Calculated properties

tetragonal V$_7$WMo$_4$Pd$_4$ (space group I4mm) was studied in PET-MAD-S 1.6 (machine-learned potential), where its Voigt–Reuss–Hill shear modulus equals 73.59 GPa, its VRH Young's modulus equals 194.1 GPa, its largest normal-mode wavenumber at the simulation cell's Brillouin-zone center equals 274.2 cm⁻¹, its ΔH$_{mix}$ relative to V$_2$MoPd (P4/nmm) and W$_2$MoPd (P4/nmm) equals -24.82 meV per atom, its isotropic Poisson ratio (VRH) equals 0.318 and its polycrystalline longitudinal sound velocity equals 5.350 km/s.
Li substituting for Ag in Mg3Ag2Ga9 (space group Immm) (16.7% Li) was studied in SG4, where its density of states within about 0.4 eV of the Fermi energy equals 0.305 states/eV per atom.
AgTaO3 (space group Pm-3m) was studied in r2SCAN+rVV10, where its volume equals 12.3 Å³/atom. In the lab, AgTaO3 (R3c) shows a volume of 12.10 Å³/atom (diffraction).
The (010) surface of orthorhombic Mg$_2$Ir$_2$Al (space group Immm) (8.3 Å film) was studied in DFT (PBEsol), where its density of states within about 0.2 eV of the Fermi energy equals 0.903 states/eV per atom.
A neutral Nb-on-Ru antisite (8-fold site) in Nb2Ru3Al (space group P4/mmm) (24-atom cell, from the pure elements) was studied in r2SCAN+D3(BJ)-ATM+SOC (remark: doubtful: it includes the strain energy of another functional's geometry), where its formation energy E$_f$ equals -0.31 eV.
Within DD-RSH-CAM, the Fe$_{\mathrm{Al}}$ defect in 2H-copper aluminum oxide (1 in 8) is found to have a calculated energy separation between the highest filled and lowest empty states of 4.240 eV, a total magnetization of the cell of 4.998 Bohr magnetons and a largest atomic spin magnetic moment of 4.402 Bohr magnetons.
Within r2SCAN meta-GGA, the (11$\bar{2}$0) surface of trigonal diiron silicide (space group P$\bar{3}$m1) (3.9 Å film) is found to have a density of states within about 0.2 eV of the Fermi energy of 0.741 states/eV per atom, a spin polarization near E$_F$ of -37.72 % and a largest atomic spin magnetic moment of 2.587 Bohr magnetons.
The neutral V$_{\mathrm{Cu}}$ defect (next to 3 As) in hexagonal Ca$_2$Cu$_2$AsSb (space group P$\bar{6}$m2) (24-atom cell) was studied in r2SCAN+SOC, where its density of states within about 0.4 eV of the Fermi energy equals 0.145 states/eV per atom.
Within HSE06 hybrid DFT, the (100) surface of tetragonal Mg$_2$AgAlSe$_4$ (space group I$\bar{4}$2m) (5.9 Å film) is found to have a surface energy of 0.67 J/m².
Ca2Ni3CuSi2 (space group P3m1) was studied in HSE06 hybrid DFT (remark: doubtful: it includes the strain energy of another functional's geometry), where its E$_f$ equals -0.48 eV per atom.
The P$_{\mathrm{V}}$ defect (site 1 of 3) in monoclinic Ba$_2$V$_3$O$_9$ (space group P2$_1$) (1 in 6) was studied in r2SCAN meta-GGA (remark: doubtful: differences from other cells or methods may come from unequal k-meshes, smearings or other settings), where its largest atomic spin magnetic moment equals 0.778 Bohr magnetons.
Within PBEsol+DMFT, Fe3Co (space group Cmmm) is found to have a largest lasting magnetic moment of any d shell in the paramagnetic regime of 2.173 Bohr magnetons and a largest unscreened (instantaneous) d-shell local moment of 2.542 Bohr magnetons.